Calculated properties

Formula	Symmetry	Case	expt.	Functional	Volume [A^3/atom]
wurtzite zinc sulfide	-	-	volume 19.81 Å³/atom (diffraction)	r2SCAN	20
Be2Mg2STe3	P-4m2	-	-	MS0	25
NbNi5	F-43m	-	-	r2SCAN	12
Mg4ZnS3Se2	R3m	+1% (0001) biaxial strain	-	optPBE-vdW	24
Li2InGaO4	I-4	at 6 GPa	-	HSE06	11
chalcopyrite CdSiAs2	I-42d	-	-	r2SCAN+rVV10	24
Ta7Mo	Cmmm	-1.6% (010) biaxial strain	-	EAM (force field)	17
IrPtAl2	P4/mmm	-	-	PBEsol	14
trigonal BaSi2	P-3m1	-0.8% uniaxial strain along [11-20]	unstrained BaSi2 (P-3m1): volume 25.20 Å³/atom (diffraction)	LDA	24
Ti2AuC MAX phase	-	-	-	HISS	14
Ti2TaPd	P4/mmm	-	-	r2SCAN	16
TaZrMo2P4	Pmm2	-	-	r2SCAN	16